DFT results

When Co<sub>2</sub>FeMg in P4/mmm, #123 is calculated with EAM (force field) (remark: doubtful: it relaxed to a cell whose proportions differ from the given one's by over 8%; without LO-TO splitting), the maximum zone-center phonon frequency (no LO-TO splitting) is 295 cm⁻¹.

We ran MACE-MPA-0 (machine-learned potential) on ordered Mg<sub>0.25</sub>Zn<sub>0.75</sub>Se in Cm, #8 and found that its cell volume per atom is 25 Å3/atom.

When cubic perovskite rubidium trifluorozincate in Pm-3m, #221 (+1.5% biaxial strain in the (111) plane) is calculated with r2SCAN+D3(BJ), the min. optical phonon freq. at Γ (imag. as negative) is 118.8 cm⁻¹, the mean electronic dielectric constant ε<sub>∞</sub> is 2.393, the n<sub>avg</sub> (long-wavelength limit, mean over directions) is 1.547 and the birefringence (n<sub>e</sub> − n<sub>o</sub>) is -0.003. Experimentally, unstrained RbZnF3 (Pm-3m) has a refractive index of 1.508 (powder, at 589 nm, grain immersion).

We ran PET-MAD-S 1.6 (machine-learned potential) on Sc<sub>2</sub>BN<sub>3</sub> in I4/mmm, #139 and found that its C44 is 67.23 GPa.

We ran PET-OMAD-S (machine-learned potential) on Mg5ZnO6 in P31m (at 20 GPa) and found that its cell volume per atom is 10 Å3/atom.

We ran PBEsol on Ni4MgGe in P-6m2 and found that its unit-cell parameter a is 4.046 Å, its length of lattice vector c is 4.965 Å, its crystal density is 7.825 g/cm³, its average nearest-neighbour interatomic distance is 2.374 Å, its min. Mg–1NN distance is 2.336 Å and its distance from Mg to its farthest first-shell neighbor is 2.653 Å.

We ran LDA on trigonal Re4STe7 in #156 (remark: doubtful: it includes the strain energy of another functional's geometry) and found that its formation energy is 0.2 eV per atom.

When Ga<sub>3</sub>P<sub>2</sub>As in P3m1, #156 is calculated with WC, the calculated minimum direct band gap is 1.164 eV.